First-principles data

Zn2SSe in R3m by PET-OMat-S (machine-learned potential) → compression modulus 61 GPa
Hf3Co3Ge2Si in P-6 by DFT (PBEsol) → D_calc 11.32 g/cm^3, average nearest-neighbour interatomic distance 2.488 Å, unit-cell parameter a 6.260 Å, lattice parameter c 3.829 Å, average distance from the Hf site to its 15 nearest neighbors 2.930 Å
ferroelectric LiTaO3 in R3c, started as Cc by DFT (PBE) → atomic volume 10.8 Å^3/atom; vs measured: volume = 10.56 Å³/atom (diffraction)
Zr2N2O in I4/mmm, at 4.5 GPa by DFT-LDA → lowest zone-center optical phonon frequency (negative if imaginary) 136.2 cm-1
TiZrGe in Cmcm by MACE-MPA-0 (machine-learned potential) → atomic volume 18.3 Å^3/atom
Ba3SrSi8 in R32, under biaxial strain of -1.6% in the (11-20) plane by PW91 → calculated bandgap 0.00 eV
In4AsSb3 in P-4m2, at p = 2 GPa by PET-OMAD-S (machine-learned potential) (remark: without LO-TO splitting) → highest-frequency Γ mode without LO–TO splitting 208 cm-1
HfZrO4 in P-4m2, under biaxial strain of +1.5% in the (100) plane by r2SCAN meta-GGA → energy relative to the unstrained structure 4.280 meV/atom, direction-averaged in-plane stress σip (positive for tension) 3.918 GPa